First-principles data

Calculations on K2TeBr6 [P4/mnc, #128] with HSE06 hybrid DFT yield a calculated band-gap energy of 2.71 eV. Experiment gives K2TeBr6 (P21/c) an optical gap of 2.17 eV (optical).

Calculations on NaGdTiGeO6 [P-1, #2] with r2SCAN+U yield a calculated band-gap energy of 3.43 eV.

Calculations on NbI3Br [C2] with HSE06 hybrid DFT yield a calculated band-gap energy of 1.37 eV.

With DD-r2SCANH with spin-orbit coupling, we obtain for Na2ZnTiO4 [C2, #5] a calculated band-gap energy of 6.80 eV.